Simulation summary

- MgIr2 [P63/mmc]: r2SCAN bulk modulus 217 GPa
- Zr2Zn2Al [Fdd2]: r2SCAN bulk modulus 116 GPa
- MnP-type IrSi [Pnma]: r2SCAN bulk modulus 228 GPa
- Rb2MgCl4 [I4/mmm]: r2SCAN bulk modulus 24 GPa
- ZnMoO4 [P-1]: r2SCAN bulk modulus 73 GPa
- Al15Ge16WO48 [P312]: r2SCAN bulk modulus 143 GPa
- Tl3AsSe4 [Pnma]: r2SCAN+rVV10 bulk modulus 22 GPa
- MgHg2Se3 [Imm2]: r2SCAN+rVV10 bulk modulus 52 GPa
- BaSnSi3O9 [P-6c2]: LDA bulk modulus 123 GPa
- MgIrGa [I212121]: r2SCAN bulk modulus 139 GPa
- Al8BC5 [R-3m]: r2SCAN bulk modulus 160 GPa
- Zr3Ge [I-4]: r2SCAN bulk modulus 114 GPa
- RbYTe2 [P63/mmc]: r2SCAN+rVV10 bulk modulus 32 GPa
- Zr4Co2In5 [P2/m]: r2SCAN bulk modulus 100 GPa
- LaAsO3 [P21/m]: r2SCAN bulk modulus 107 GPa
- NiPdGe2 [Pmc21]: r2SCAN bulk modulus 143 GPa
- Co5Fe3(PO4)6 [P-1]: r2SCAN+U bulk modulus 124 GPa
- Cs2NiAs2 [Cmcm]: r2SCAN bulk modulus 20 GPa
- WAs2 [C2/m]: r2SCAN bulk modulus 160 GPa
- Sc3Co2Ge3 [Cmcm]: r2SCAN bulk modulus 115 GPa
- stannite Cu2CdSiTe4 [I-42m]: r2SCAN+rVV10 bulk modulus 57 GPa
- Sc8Se3S4 [C2/m]: r2SCAN bulk modulus 88 GPa
- xenotime YPO4 [I41/amd]: r2SCAN bulk modulus 150 GPa [experiment: bulk modulus = 149 GPa (zircon, 300 K, synchrotron powder XRD)]
- Zr15SnO32 [P1]: r2SCAN bulk modulus 188 GPa
- Fe3GaSi2 [P6/mmm]: r2SCAN bulk modulus 150 GPa
- Y2ZrO5 [Cmcm]: r2SCAN bulk modulus 150 GPa
- V11Cr4 [P42/mnm]: r2SCAN bulk modulus 214 GPa
- Ba2MgP2 [Cmc21]: r2SCAN+rVV10 bulk modulus 42 GPa
- NaYIrO4 [Pnma]: r2SCAN bulk modulus 153 GPa
- Cu16Hg7MnGe8S32 [Cm]: r2SCAN bulk modulus 76 GPa
- Sr5Ta4O15 [P-3m1]: r2SCAN bulk modulus 137 GPa
- Hf3Zr2Ni2 [C2/c]: r2SCAN bulk modulus 122 GPa